| formula | symmetry | system | functional | remark | result | observed |
|---|---|---|---|---|---|---|
| VNbSe4 | P-6m2 | +1.6% biaxial strain in the (0001) plane, other dimensions held | DFT-LDA | - | DOS within ~0.2 eV of EF 0.752 states/eV per atom; DOS spin polarization near EF -17.33 %; maximum spin magnetic moment on a single atom 0.780 Bohr magnetons | - |
| tetragonal ordered Ba0.5Ca0.5NbO3 | P4/mmm | - | r²SCAN | - | unit-cell parameter a 4.052 Å; cell length c 8.074 Å; ρ 5.752 g/cc; mean NN distance 2.175 Å; d_min(O–first shell) 1.971 Å; distance from O to its farthest first-shell neighbor 2.066 Å | - |
| zinc-blende ZrC | F-43m | - | GGA-PBE | - | E_f -0.31 eV/atom | ZrC (Fm-3m): formation enthalpy = -207.1 kJ/mol (298 K) |
| trigonal CuZnO2 | P3m1 | - | MACE-MPA-0 (machine-learned potential) | without LO-TO splitting | highest optical phonon frequency at Γ 441 1/cm | - |
| tetragonal Lu2MnO4 | P4/ncc | - | r²SCAN | - | magnetization M 0.00 μB per atom | - |
| orthorhombic In3P2Sb | C2221 | - | HSE06+D3(BJ) | - | calculated Eg 0.94 eV | - |
| BN | Fmm2 | -2.4% biaxial strain in the (010) plane | GFN1-xTB (tight binding) | - | atomic volume 8.9 Å³/atom | unstrained BN (F-43m): volume = 5.91 Å³/atom (diffraction) |
| M'-YTaO4 | P2/c | - | GGA-PBE | - | calculated smallest direct gap 4.473 eV | YTaO4 (C2/c): band gap = 5.0 eV (transmittance) |
| B1 CrN | - | - | GGA-PBEsol | not the ground state | magnetization M 0.93 μB per atom | - |
| monoclinic TiSiO4 | C2 | ε_biax = +1.5% in the (001) plane, all other strains zero | MACE-MPA-0 (machine-learned potential) | - | mean in-plane stress σ∥ (positive = tensile) 1.263 GPa | - |
| orthorhombic HfTi2TaO8 | Imm2 | in the HfTi2VO8 lattice | GGA-PBEsol | - | DOS within ~0.4 eV of EF 0.427 states/eV per atom; DOS spin polarization near EF 33.36 %; maximum spin magnetic moment on a single atom 0.322 Bohr magnetons | - |
| rhombohedral LaYLu2O6 | R32 | - | GGA-PBE | - | E_f -3.51 eV/atom | - |
| MoSeTe | P-6m2 | +2.25% biaxial strain in the (0001) plane, other dimensions held | GGA-PBEsol | - | calculated Eg 0.27 eV | - |
| trigonal HgSe | P3221 | - | GGA-PBE | without LO-TO splitting | highest optical phonon frequency at Γ 222 1/cm | HgSe (F-43m): highest zone-centre phonon = 132 cm⁻¹ (far-infrared reflectivity) |
| trigonal AlSc2N3 | P-3m1 | - | GGA-PBE | - | E_f -1.69 eV/atom | - |
| orthorhombic MnSeO4 | Cmcm | (001)-layered antiferromagnetic order | WC | - | maximum spin magnetic moment on a single atom 4.337 Bohr magnetons | MnSeO4 (α, NiSO4 type, Cmcm): ordered moment = 4.76 μB (for Mn, 5 K, neutron diffraction) |
| trigonal Al2B4N3As3 | P3m1 | - | PBE+rVV10L | - | DOS within ~0.4 eV of EF 0.285 states/eV per atom | - |
| Nb2W2As3P5 | Cm | -1% uniaxial strain along [010] | PET-OMat-S (machine-learned potential) | - | atomic volume 16.4 Å³/atom | - |
| trigonal Sc2CF2 | P-3m1 | - | SevenNet-l3i5 (machine-learned potential) | without LO-TO splitting | highest optical phonon frequency at Γ 504 1/cm | - |
| tetragonal KLaSn2O6 | P4/mmm | - | SevenNet-l3i5 (machine-learned potential) | without LO-TO splitting | highest optical phonon frequency at Γ 686 1/cm | - |
| LiCdAsO4 | I-4 | - | GGA-PBE | - | ρ 4.061 g/cc; mean NN distance 1.840 Å; unit-cell parameter a 5.165 Å; cell length c 7.919 Å; average distance from the Cd site to its 4 nearest neighbors 2.233 Å | - |
| W2NbS5Se | - | sheet | DFT-LDA | doubtful | work function φ 5.81 eV | - |
| rock-salt ZrN | - | - | LAK | - | elastic constant C44 123.6 GPa; Poisson's ratio from the Hill-averaged bulk and shear moduli 0.247; aggregate compressional wave velocity VP 8.015 km s⁻¹; vt (polycrystal) 4.643 km s⁻¹; Debye temperature derived from elastic moduli 663.4 K | C44 = 138 GPa (rock salt), Poisson's ratio = 0.25, Debye temperature = 515 K (calorimetric) |
| NaSnP | P63mc | +3% biaxial strain in the (10-10) plane | GGA-PBE | without LO-TO splitting | highest optical phonon frequency at Γ 301 1/cm | - |